{"formula": "Ba2AlTaO6", "sg": "Pmmm", "case": "on the lattice of Pb2AlTaO6", "xc": "PBEsol", "calculated minimum direct energy gap [eV]": 1.165}
{"formula": "Cs₃Ag₂Cl", "sg": "No. 123", "xc": "PBEsol", "remark": "doubtful: the gap is so narrow that the bands may be crossed or inverted", "calculated minimum direct energy gap [eV]": 0.817}
{"formula": "Ga₇As₆Sb", "sg": "No. 160", "xc": "HSE06", "calculated minimum direct energy gap [eV]": 0.477}
{"formula": "ScAl₅N₆", "sg": "No. 115", "xc": "HSE06", "calculated minimum direct energy gap [eV]": 3.976}
{"formula": "InCl₂Br", "sg": "No. 12", "xc": "LAK", "calculated minimum direct energy gap [eV]": 4.155}
{"formula": "ordered BeSe₀.₅Te₀.₅", "sg": "No. 122", "xc": "PBE0", "calculated minimum direct energy gap [eV]": 3.618}
{"formula": "Rb₂ZnGeTe₄", "sg": "No. 121", "xc": "PBE0", "calculated minimum direct energy gap [eV]": 2.350, "G_Hill [GPa]": 9.53, "E_VRH [GPa]": 24.12, "single-crystal elastic constant C11 [GPa]": 28.41, "single-crystal elastic constant C12 [GPa]": 10.75, "single-crystal elastic constant C13 [GPa]": 6.21}
{"formula": "NaAgCl₆", "sg": "No. 148", "xc": "HISS", "calculated minimum direct energy gap [eV]": 1.585}
{"formula": "1T-HfS2", "sg": "P-3m1", "case": "+1.2% shear strain between [1-100] and [11-20]", "xc": "HSE06+D3(BJ)", "calculated minimum direct energy gap [eV]": 2.805}
{"formula": "CdSnZn₂Te₄", "sg": "No. 82", "case": "+1.5% axial strain along [001] at fixed cross-section", "xc": "GW (G0W0 from HSE06)", "calculated minimum direct energy gap [eV]": 2.042}
{"formula": "LaS₂", "sg": "No. 14", "case": "in the LaSe₂ lattice", "xc": "HSE06", "calculated minimum direct energy gap [eV]": 2.238}
{"formula": "ordered CsNa₀.₅Li₀.₅Te₀.₂₅Se₀.₇₅", "sg": "No. 42", "case": "at 3 GPa", "xc": "PBEsol+D3", "calculated minimum direct energy gap [eV]": 2.358}
{"formula": "Al₃PAs₂", "sg": "No. 36", "xc": "B3LYP", "calculated minimum direct energy gap [eV]": 3.292}
{"formula": "RbTlCuAuI₄", "sg": "No. 5", "xc": "HSE12s", "calculated minimum direct energy gap [eV]": 3.821}
{"formula": "Be2SnPbP4", "sg": "I-4", "xc": "SCAN0", "calculated minimum direct energy gap [eV]": 1.870}
{"formula": "BiTaO₄", "sg": "No. 141", "case": "in the BiVO₄ lattice", "xc": "LAK", "calculated minimum direct energy gap [eV]": 3.798, "experimental value": "unstrained BiTaO4 (P-1): band gap 3.06 eV (powder, UV-vis diffuse reflectance)"}